r2SCAN+rVV10 gives orthorhombic NiSi (Pnma, orthorhombic) (ε_[001] = -1%, uniaxial) a calculated bandgap energy of 0.00 eV. Experiment gives unstrained NiSi (Pnma) a band gap of 0 eV (a metal, no gap).
LDA predicts that Sb3AlNAs3 (Cm) (+3% biaxial strain in the (001) plane, other dimensions held) has a calculated bandgap energy of 0.00 eV.
PBEsol+D3(BJ) predicts that Ga3P2As (P3m1) (+1.5% biaxial strain in the (0001) plane) has a calculated bandgap energy of 1.00 eV.
HSE gives Ta2AlC MAX phase (P63/mmc) (-2% biaxial strain in the (11-20) plane) a calculated bandgap energy of 0.00 eV. Experiment gives unstrained Ta2AlC (211 MAX phase, P63/mmc) a band gap of 0 eV (a metal, no gap).
rVV10 gives SiO2 (Pnma) a calculated bandgap energy of 5.21 eV. In experiments on SiO2 (quartz, P3121), the band gap is 9.0 eV (approximate).
r²SCAN predicts that Ba1 Lu2 O3 (P$\bar{3}$m1, trigonal) has a calculated bandgap energy of 0.00 eV.
HISS gives Ga1 In1 P1 Sb1 (P3m1, trigonal) (+2.25% [0001]/[1$\bar{1}$00] shear strain) a calculated bandgap energy of 0.93 eV.
PBEsol+SOC gives Hf1 In2 Pd1 (P4/mmm, tetragonal) a calculated bandgap energy of 0.00 eV.